DFT results

Task: estimate the r2SCAN+rVV10 result for MoNbS5Zr in Cmc2_1.
Answer: magnetic moment 0.00 μB per atom

Task: estimate the the RPA on formation and cohesion (on r2SCAN's orbitals) result for gamma-copper monoiodide in F-43m.
Answer: formation energy by the RPA -0.33 eV per atom and cohesive energy by the RPA 2.54 eV per atom
In the lab, it shows a formation enthalpy of -67.8 kJ/mol (marshite, 298 K) and a cohesive energy of 125 kcal/mol (thermochemical cycle).

Q: What does r2SCAN meta-GGA give for B10Ir2Zr7 in Cmmm?
A: The bulk modulus is 232 GPa.

Task: estimate the r2SCAN meta-GGA result for PmSn3U in P-4m2.
Answer: volume 27.7 Å³ per atom

Task: estimate the r2SCAN+rVV10 result for PdS3Sn in Pbam.
Answer: volume 23.9 Å³ per atom

Q: What does r2SCAN meta-GGA give for BeCo2Hf in Fm-3m?
A: The formation energy is -0.19 eV per atom.

Q: What does r2SCAN meta-GGA give for MgZn3S4 in C2?
A: The bulk modulus is 83 GPa.

Q: What does r2SCAN meta-GGA give for CoNi4Zr in F-43m?
A: The formation energy is -0.28 eV per atom.

Q: What does r2SCAN+rVV10 give for the (001) face of tellurium(IV) oxide (TeO2) in Pnma?
A: The ionization energy is 6.76 eV.

Q: What does r2SCAN meta-GGA give for C2MnNb in R-3m?
A: The bulk modulus is 253 GPa.

Q: What does r2SCAN meta-GGA give for O3SnTa in C2?
A: The volume is 16.7 Å³ per atom.
As measured, O3SnTa (Pm-3m) has a volume of 11.68 Å³/atom (diffraction).

Task: estimate the r2SCAN meta-GGA result for LuCr2Zn4 in I4/mmm.
Answer: density 8.11 g/cm³, energy above competing phases -2 meV/atom, cohesive energy 2.70 eV/atom and states at Fermi level 0.22 per eV per atom

Task: estimate the r2SCAN meta-GGA result for Ba4CaGe in P4/nmm.
Answer: formation energy -0.35 eV per atom

Q: What does r2SCAN meta-GGA give for β-molybdenum monoboride (spin polarization neglected)?
A: The computed band gap is 0.00 eV.
Experiment gives MoB (β, Cmcm) a band gap of 0 eV (metallic, no gap).

Q: What does r2SCAN meta-GGA give for CuLa2N4Si in P1?
A: The formation energy is -1.13 eV per atom.

Q: What does r2SCAN meta-GGA give for Fe5Co2Al7 in P2/m?
A: The bulk modulus is 147 GPa.

Q: What does r2SCAN+rVV10 give for Au4S in P-43m?
A: The density is 13.78 g/cm³, the energy above competing phases is 80 meV/atom and the cohesive energy is 3.62 eV/atom.

Task: estimate the r2SCAN+U result for BaMgVF6 in P21/c.
Answer: largest atomic moment 2.25 μB, magnetisation 0.00 T and lead of parallel spins over the best other order -10 meV per magnetic atom

Q: What does r2SCAN meta-GGA give for Ba3MgO4 in Pmmm?
A: The formation energy is -2.67 eV per atom.

Q: What does r2SCAN+rVV10 give for BCs7O12Pb7 in R3?
A: The density is 6.19 g/cm³, the energy above competing phases is 52 meV/atom and the cohesive energy is 4.03 eV/atom.

Q: What does r2SCAN meta-GGA give for CuNi3 in P6_3/mmc?
A: The shear modulus is 83 GPa and the Young's modulus is 219 GPa.

Q: What does r2SCAN meta-GGA give for IrSnZr2 in Pnma?
A: The volume is 21.3 Å³ per atom.

Task: estimate the r2SCAN+rVV10 result for CdI2-type SiS2 in P-3m1 (no spin).
Answer: density 2.79 g/cm³ and cohesive energy 4.31 eV/atom
Experimentally, SiS2 (Ibam) has a cohesive energy of 4.21 eV per atom (heats of formation). Experimentally, SiS2 (orthorhombic, Ibam) has a density of 2.04 g/cm³.

Q: What does r2SCAN meta-GGA give for AlHfO6V in P2_1/c?
A: The formation energy is -3.14 eV per atom.

Task: estimate the r2SCAN meta-GGA result for CZr9 in Cmcm.
Answer: density 6.42 g/cm³, cohesive energy 6.06 eV/atom and states at Fermi level 0.781 per eV per atom

Q: What does vdW-DF-cx give for Ge6As2Te9 in R3m?
A: The formation energy is 0.09 eV per atom.

Q: What does r2SCAN+rVV10 give for AgS6Sb2Ta in R-3m?
A: The formation energy is -0.39 eV per atom.

Task: estimate the HSE06, on r2SCAN's cells result for AlMgS5ScZn in P3m1.
Answer: HSE06 gap's change for 1% of stretch in the plane 202 meV

Q: What does HSE06 hybrid DFT give for CuN3Zr2 in Immm?
A: The computed least direct gap is 1.75 eV.

Q: What does DD-r2SCANH with spin-orbit coupling give for Cd6Se5Te in Pmm2?
A: The excess of the least direct gap over the band gap by DD-r2SCANH is 0.00 eV.

Task: estimate the r2SCAN meta-GGA result for a (100)-oriented Cl3O3PSn surface in P-1.
Answer: surface energy 0.13 J/m²

Task: estimate the r2SCAN+rVV10 result for GeMnS3 in C222_1.
Answer: largest atomic moment 4.09 μB, magnetisation 0.00 T and lead of parallel spins over the best other order -108 meV per magnetic atom